Calculated properties

crystal; symmetry; case; method; remark; result; measured
Pb3Si11 (lead silicide); I-4m2; -; DFT-PBEsol; -; bulk modulus 71 GPa; -
h-gallium telluride; -; uniaxially strained by +1.2% along [1-100]; r2SCAN+D3(BJ); -; calculated smallest direct gap 1.060 eV; GaTe (P63/mmc): smallest direct gap = 1.45 eV (film, optical transmission)
Al4GaN5 (aluminum gallium nitride); Immm; ε_biax = -1.2% in the (001) plane; r2SCAN+D4; -; static permittivity 19.3; -
La2AlInO6 (lanthanum aluminum indium oxide); P2_1/c; -; MACE-MPA-0+D3(BJ) (machine-learned potential); without LO-TO splitting; top optical phonon 657 cm⁻¹; -
famatinite-type In3GaAs4; I-42m; -; DFT-HSE06; doubtful: it includes the strain energy of another functional's geometry; energy of formation -0.38 eV per atom; -
BaSi; Cmcm; -; DFT-PBEsol; -; energy of formation -0.50 eV per atom; formation enthalpy = -100.2 kJ/mol (powder, Knudsen effusion vapour pressures)
BaCdOTe; P63mc; -; mTASK; -; hole mass (harmonic mean over directions) 0.421 m_e; -
Mg3Y intermetallic; Pm-3m; -; TM; -; "density of states within about 0.2 eV of the Fermi level 0.862 states/eV per atom; mean Fermi velocity 4.614 10⁵ m/s"; -